Simulation summary

Crystal; Space group; System; observed; Theory; Remark; Result
reidite (ZrSiO₄); #88; hydrogen on the oxygen site (H_{O}), 1/16 substitution; -; PBEsol; -; "total spin magnetic moment of the cell 1 μB; highest spin moment of any atom 0.218 μB"
Hf₂Co₃Si₄(0 0 1) slab; #14; 4.8 Å thin film; -; r²SCAN; -; electronic DOS in a window of about ±0.2 eV centered on the Fermi energy 0.667 states/eV per atom
ZrRhAs; #216; -; -; PBEsol; -; "C44 73.87 GPa; Poisson's ratio νH in the Hill approximation 0.331; polycrystalline P-wave velocity 5.509 km/s; aggregate shear-wave velocity VS 2.772 km/s; ΘD (elastic) 350.9 K"
VCuAl; -; thin film exposing the (001) face, approximately 8 Å thick, with Au on the outermost Cu sites; -; HSE06; -; electronic DOS in a window of about ±0.2 eV centered on the Fermi energy 0.477 states/eV per atom
SnSe₅; #12; free-standing 2D crystal, thickness 1 layer; -; LDA; doubtful: it includes the strain energy of another functional's geometry; E_form -0.04 eV atom⁻¹
La₂Se₂HF; #187; -; -; PBE0; -; "calculated widest DOS gap near the Fermi level EF 3.320 eV; calculated HOMO-LUMO gap 3.320 eV"
ZnTiNb₂O₈; #3; neutral niobium vacancy (V_{Nb}) (4-fold site), pure-element reservoirs, 24-atom supercell; -; WC; doubtful: it includes the strain energy of another functional's geometry; E_form 16.48 eV
Mo3Al4; I4/mmm; -; -; r²SCAN; -; electronic DOS in a window of about ±0.4 eV centered on the Fermi energy 0.634 states/eV per atom
Cr3Se4; P-1; neutral Se vacancy (4-fold site), 28-atom cell, Cr-rich; -; HSE06; doubtful: it includes the strain energy of another functional's geometry; E_form 0.08 eV
Hf₂MnIn; #123; -; -; PBEsol+DMFT; -; "largest long-lived d-shell local moment in the paramagnetic state 0.162 μB; maximum instantaneous local moment of a d shell 1.778 μB; quasiparticle mass renormalization 1.120"
TaMoSi(1 0 0) slab; #62; 10.2 Å thin film; -; vdW-DF2; -; electronic DOS in a window of about ±0.2 eV centered on the Fermi energy 0.843 states/eV per atom
Zr8C3N5; Cm; neutral N vacancy (site 4 of 5), 48-atom cell; -; r2SCAN+rVV10; doubtful; electronic DOS in a window of about ±0.4 eV centered on the Fermi energy 0.251 states/eV per atom
Co₅In₂Ni; #8; -; -; PBEsol+DMFT; -; calculated energy band gap 0.00 eV
La₄Ga₃Sn; #25; neutral tin vacancy (V_{Sn}), cell size N_atoms = 32; -; PBEsol; -; electronic DOS in a window of about ±0.4 eV centered on the Fermi energy 1.113 states/eV per atom
Ca6Ir6Al2Ga; Immm; -; -; r²SCAN; -; "crystallographic density Dx 8.203 g/cm3; mean nearest-neighbour distance 2.713 Å; a 5.705 Å; cell length b 9.020 Å; c lattice constant 11.94 Å; mean Ga–neighbor distance (4 nearest neighbors) 2.540 Å"
GeP; #160; free-standing 2D crystal, thickness 1 layer; bulk GeP (C2/m): band gap 0.9 eV; PBEsol+D3; -; calculated minimum direct energy gap 2.163 eV